Ca2PCl [R-3m] by DFT-PBEsol -> formation enthalpy -1.7 eV/atom
Mg1 O2 S2 Zn3 [No. 25] by HISS (remark: doubtful: the cell and its end members may not have kept one structure) -> energy relative to the composition-weighted average of Mg2OS and Zn2OS in their Pmmn forms -40.51 meV atom⁻¹
Ni3In [Pm-3m], -1% uniaxial strain along [110] by DFT-PBEsol -> min. optical phonon freq. at Γ (imag. as negative) 132.5 cm⁻¹
C3 Cd1 N6 Zn2 [No. 12] by DFT (r2SCAN) -> atomic volume 11 Å3/atom
Br5 Mo1 Na2 O1 [No. 107] by DFT (LDA) (remark: not the ground state) -> net magnetic moment μ 0.1 μB/atom
Li2Mg2AlGaO6 [C2] by MACE-MPA-0 (machine-learned potential) -> B_0 147 GPa
Ca2 In2 S5 [No. 164] by DFT (LDA) -> directional harmonic mean hole mass ⟨1/m_h*⟩⁻¹ 0.600 m_0
Al3BN2P2 [P-4m2] by HISS -> computed band gap 1.4 eV
Cu1 Hf1 In1 Pd1 [No. 44] by hybrid DFT (HSE06) -> atomic volume 17 Å3/atom
Ca2 Ge1 P1 Sn2 [No. 99] by DFT-PBEsol -> B_0 43 GPa
Br1 Cl2 Cs3 [No. 63] by DFT-PBEsol -> directional harmonic mean hole mass ⟨1/m_h*⟩⁻¹ 2.020 m_0, Hill shear modulus 5.77 GPa, VRH Young's modulus 15.16 GPa, Γ-point frequency of the computational cell's topmost phonon branch 126.0 cm⁻¹, energy relative to the composition-weighted average of CsCl and CsBr in their P63/mmc forms 3.213 meV atom⁻¹, Hill-averaged Poisson ratio 0.312
Au2 Pt1 [No. 164] by DFT (r2SCAN) -> DOS near E_F (about ±0.4 eV) 0.397 states/eV per atom, Γ-point frequency of the computational cell's topmost phonon branch 164.3 cm⁻¹
InAl4Sb5 [Cm] by DFT-PBEsol -> longitudinal acoustic velocity (polycrystalline average) 4.375 km/s, v_t (polycrystal) 2.436 km/s, Debye characteristic temperature from elastic data 259.5 K
Al5 As2 P2 Sb1 [No. 119] by DFT-PBEsol (remark: without LO-TO splitting) -> highest-frequency Γ mode without LO–TO splitting 429 cm⁻¹
Al3 Ir1 [No. 223] by DFT-PBEsol -> DOS near E_F (about ±0.2 eV) 0.187 states/eV per atom
Mg2 P1 Rb2 Sb1 [No. 99] by WC -> directional harmonic mean hole mass ⟨1/m_h*⟩⁻¹ 0.534 m_0
As1 Ba1 Br1 Mg1 [No. 129] by r²SCAN+SOC -> atomic volume 30 Å3/atom
Ag1 Ti3 [No. 223], -2% biaxial strain in the (001) plane by DFT-PBEsol -> min. optical phonon freq. at Γ (imag. as negative) 121.8 cm⁻¹
L21 YCu2In by MS-PBEl -> computed band gap 0.0 eV
Co1 Fe2 Ge1 [No. 123] by PET-OMat-S (machine-learned potential) -> atomic volume 12 Å3/atom
Al1 N8 Sc6 Y1 [No. 65] by GW (G0W0 from HSE06) -> computed minimum vertical band gap 1.228 eV
tetragonal BaO2 [I4/mmm], -1% uniaxial strain along [100] by DFT-PBEsol (remark: without LO-TO splitting) -> highest-frequency Γ mode without LO–TO splitting 919 cm⁻¹ [observed: unstrained BaO2 (I4/mmm): highest zone-centre phonon = 843 cm⁻¹ (powder, Raman)]
Ca1 Pt2 Sc1 Ti1 [No. 119] by DFT (r2SCAN) -> bulk resistivity at room temperature 48 μΩ cm
Mo1 Pt1 Zr2 [No. 225] by DFT-PBEsol -> elastic stiffness c44 72.19 GPa, Drude plasma energy ħω_p averaged over directions 4.042 eV, direction-averaged resistivity scaling figure of merit (ρ_0λ) 15.98 10⁻¹⁶ Ω m², Hill-averaged Poisson ratio 0.317, longitudinal acoustic velocity (polycrystalline average) 5.066 km/s, v_t (polycrystal) 2.620 km/s
As1 Fr1 Na2 S4 [No. 121], +2.25% biaxial strain in the (100) plane, other dimensions held by DFT (r2SCAN) -> computed band gap 2.5 eV
GeSi5C6 [P31m], on the lattice of SnSi5C6 by MS2 -> computed minimum vertical band gap 2.769 eV
As1 Ga5 N1 P3 [No. 44] by v2-sregTM -> directional harmonic mean hole mass ⟨1/m_h*⟩⁻¹ 0.198 m_0
Ag1 Al1 Zr2 [No. 47] by DFT (r2SCAN) -> DOS near E_F (about ±0.2 eV) 0.809 states/eV per atom, Fermi velocity averaged over the Fermi surface 4.168 10⁵ m/s, direction-averaged resistivity scaling figure of merit (ρ_0λ) 10.01 10⁻¹⁶ Ω m²
Ag1 Br3 I1 Na3 [No. 8] by DFT (r2SCAN) -> atomic volume 36 Å3/atom
Ge1 Ni2 [No. 194], +1% biaxial strain in the (11-20) plane, other dimensions held by r²SCAN+rVV10 -> DOS near E_F (about ±0.2 eV) 0.594 states/eV per atom, E_strain 3.055 meV atom⁻¹, average of the two in-plane principal stresses (tension taken as positive) 4.048 GPa
HfTe2 [P63mc], on the lattice of TiTe2 by r²SCAN+rVV10 (remark: without LO-TO splitting) -> highest-frequency Γ mode without LO–TO splitting 205 cm⁻¹
Ba1 Ni1 Sn3 [No. 107], +2% biaxial strain in the (001) plane by vdW-DF-cx -> atomic volume 26 Å3/atom